At the r²SCAN+U level, monoclinic nickel chromium zirconium oxide NiCr<sub>2</sub>ZrO<sub>6</sub> (P2/c) shows a largest atomic moment of 2.40 μB, a magnetisation of 0.00 T and a lead of parallel spins over the best other order of -36 meV per magnetic atom. In the lab, CrSe (P63/mmc) shows an ordered moment of 2.9 μB (powder, for Cr, in the basal plane, neutron diffraction). At the r²SCAN level, NaCl-type CrSe shows a largest atomic moment of 3.62 μB, a magnetisation of 0.00 T, a size of the spin polarisation at Fermi level of 0.00 % and a lead of parallel spins over the best other order of -14 meV per magnetic atom. At the r²SCAN+U level, Na2CuO2 (Immm) shows a largest atomic moment of 0.63 μB, a magnetisation of 0.00 T and a lead of parallel spins over the best other order of -7 meV per magnetic atom. According to r²SCAN, orthorhombic calcium iridium oxide CaIr<sub>2</sub>O<sub>5</sub> (Pnnm) (remark: the magnetic order is undecided) has a largest atomic moment of 0.30 μB, a magnetisation of 0.00 T, a size of the spin polarisation at Fermi level of 0.00 % and a lead of parallel spins over the best other order of 0.0 meV per magnetic atom. According to r²SCAN, Fe6Pd (R-3) has a largest atomic moment of 2.91 μB, a magnetisation of 2.29 T, a size of the spin polarisation at Fermi level of 56 % and a lead of parallel spins over the best other order of 231 meV per magnetic atom. At the r²SCAN level, monoclinic strontium scandium arsenide SrSc<sub>3</sub>As<sub>3</sub> (C2/m) (remark: the magnetic order is undecided) shows a largest atomic moment of 0.12 μB, a magnetisation of 0.01 T, a size of the spin polarisation at Fermi level of 13 % and a lead of parallel spins over the best other order of 3 meV per magnetic atom. At the r²SCAN+U level, Ni2ZrO5 (Cmcm) shows a largest atomic moment of 1.19 μB, a magnetisation of 0.25 T, a size of the spin polarisation at Fermi level of 100 % and a lead of parallel spins over the best other order of 18 meV per magnetic atom. According to PBEsol, rhombohedral cobalt palladium sulfide CoPd<sub>3</sub>S (R-3c) has a largest atomic moment of 1.24 μB, a magnetisation of 0.28 T, a size of the spin polarisation at Fermi level of 49 % and a lead of parallel spins over the best other order of 24 meV per magnetic atom. At the r²SCAN level, NiRhTe4 (P21/c) shows a largest atomic moment of 0.73 μB, a magnetisation of 0.00 T, a size of the spin polarisation at Fermi level of 0.00 % and a lead of parallel spins over the best other order of -36 meV per magnetic atom. At the r²SCAN+rVV10 level, triclinic copper platinum chromium sulfide CuPt<sub>3</sub>CrS<sub>5</sub> (P-1) shows a largest atomic moment of 2.70 μB, a magnetisation of 0.00 T and a lead of parallel spins over the best other order of -4 meV per magnetic atom. According to r²SCAN+U, monoclinic molybdenum oxide Mo<sub>4</sub>O<sub>11</sub> (Pc) (remark: the magnetic order is undecided) has a largest atomic moment of 0.93 μB, a magnetisation of 0.10 T and a lead of parallel spins over the best other order of 0.0 meV per magnetic atom. At the r²SCAN+U+rVV10 level, Ni16O15(OH)2 (P-1) shows a largest atomic moment of 1.65 μB, a magnetisation of 0.00 T and a lead of parallel spins over the best other order of -103 meV per magnetic atom. At the r²SCAN+U level, triclinic Ti<sub>5</sub>Cr<sub>4</sub>Si<sub>3</sub>O<sub>20</sub> (P1) (remark: the magnetic order is undecided) shows a largest atomic moment of 2.42 μB, a magnetisation of 0.14 T and a lead of parallel spins over the best other order of -36 meV per magnetic atom. At the r²SCAN level, GdZrO4 (P1) (remark: the magnetic order is undecided) shows a largest atomic moment of 6.88 μB, a magnetisation of 0.19 T and a lead of parallel spins over the best other order of -3 meV per magnetic atom. At the r²SCAN level, triclinic gallium molybdenum oxide Ga<sub>2</sub>MoO<sub>5</sub> (P-1) shows a largest atomic moment of 1.06 μB, a magnetisation of 0.00 T and a lead of parallel spins over the best other order of -114 meV per magnetic atom. At the r²SCAN level, tetragonal V-Cr-Fe compound V<sub>3</sub>CrFe<sub>2</sub> (P4/mmm) shows a largest atomic moment of 2.47 μB, a magnetisation of 0.22 T and a size of the spin polarisation at Fermi level of 2 %. According to r²SCAN, orthorhombic manganese iron hafnium nitride MnFeHfN<sub>3</sub> (Cmc2<sub>1</sub>) has a largest atomic moment of 3.53 μB, a magnetisation of 0.00 T and a lead of parallel spins over the best other order of -526 meV per magnetic atom. At the r²SCAN+U+rVV10 level, tetragonal cobalt chromium fluoride CoCrF<sub>7</sub> (I-4) shows a largest atomic moment of 3.11 μB, a magnetisation of 0.00 T and a lead of parallel spins over the best other order of -84 meV per magnetic atom. According to r²SCAN, orthorhombic Fe<sub>4</sub>Y<sub>3</sub>Ge<sub>2</sub>Si<sub>4</sub> (Cmmm) (remark: the magnetic order is undecided) has a largest atomic moment of 2.58 μB, a magnetisation of 0.00 T, a size of the spin polarisation at Fermi level of 0.00 % and a lead of parallel spins over the best other order of -3.4 meV per magnetic atom. At the r²SCAN level, W2Mo2Fe3 (P6/mmm) shows a largest atomic moment of 2.31 μB, a magnetisation of 0.00 T, a size of the spin polarisation at Fermi level of 0.00 % and a lead of parallel spins over the best other order of -66 meV per magnetic atom. According to HSE06, triclinic thallium magnesium osmium oxide TlMg<sub>2</sub>OsO<sub>6</sub> (P1) has a largest atomic moment of 1.41 μB, a magnetisation of 0.00 T and a lead of parallel spins over the best other order of -41.4 meV per magnetic atom. At the r²SCAN level, monoclinic Ba<sub>2</sub>AuP<sub>2</sub>O<sub>8</sub> (C2/m) shows a largest atomic moment of 0.48 μB, a magnetisation of 0.00 T and a lead of parallel spins over the best other order of -44 meV per magnetic atom. At the PBEsol level, ScTi4Mn2 (I4/mmm) (remark: the magnetic order is undecided) shows a largest atomic moment of 0.58 μB, a magnetisation of 0.00 T, a size of the spin polarisation at Fermi level of 0.00 % and a lead of parallel spins over the best other order of -1 meV per magnetic atom. According to r²SCAN, La2V2Ge3 (Cmcm) has a largest atomic moment of 1.76 μB, a magnetisation of 0.00 T and a size of the spin polarisation at Fermi level of 0.00 %. At the r²SCAN level, tetragonal cobalt tantalum germanide Co<sub>2</sub>TaGe (I4/mmm) shows a largest atomic moment of 1.15 μB, a magnetisation of 0.00 T, a size of the spin polarisation at Fermi level of 0.00 % and a lead of parallel spins over the best other order of -8 meV per magnetic atom. According to r²SCAN, hexagonal niobium manganese germanide Nb<sub>4</sub>Mn<sub>2</sub>Ge (P6/mmm) has a largest atomic moment of 2.97 μB, a magnetisation of 0.00 T, a size of the spin polarisation at Fermi level of 0.00 % and a lead of parallel spins over the best other order of -92 meV per magnetic atom. According to r²SCAN, hexagonal Nb-Mn-Al compound Nb<sub>2</sub>Mn<sub>3</sub>Al (P6<sub>3</sub>/mmc) has a largest atomic moment of 2.83 μB, a magnetisation of 0.00 T, a size of the spin polarisation at Fermi level of 0.00 % and a lead of parallel spins over the best other order of -185 meV per magnetic atom. At the r²SCAN+rVV10 level, NbS<sub>3</sub>-HP (P2<sub>1</sub>/m) shows a largest atomic moment of 0.51 μB, a magnetisation of 0.00 T and a size of the spin polarisation at Fermi level of 0.00 %. At the r²SCAN+rVV10 level, monoclinic copper manganese hafnium sulfide Cu<sub>2</sub>MnHfS<sub>4</sub> (C2/c) shows a largest atomic moment of 4.26 μB, a magnetisation of 0.00 T and a lead of parallel spins over the best other order of -22.8 meV per magnetic atom. At the PBEsol level, hexagonal Co-Ni compound Co<sub>3</sub>Ni (P6<sub>3</sub>/mmc) shows a largest atomic moment of 1.68 μB, a magnetisation of 1.54 T, a size of the spin polarisation at Fermi level of 51 % and a lead of parallel spins over the best other order of 94 meV per magnetic atom. At the r²SCAN+U level, tetragonal lithium vanadium oxide Li<sub>2</sub>V<sub>3</sub>O<sub>5</sub> (P4<sub>1</sub>) shows a largest atomic moment of 1.87 μB, a magnetisation of 0.00 T and a lead of parallel spins over the best other order of -113 meV per magnetic atom. According to r²SCAN, orthorhombic vanadium iron nickel silicide V<sub>3</sub>FeNi<sub>2</sub>Si<sub>3</sub> (Amm2) has a largest atomic moment of 1.99 μB, a magnetisation of 0.00 T, a size of the spin polarisation at Fermi level of 0.00 % and a lead of parallel spins over the best other order of -10 meV per magnetic atom.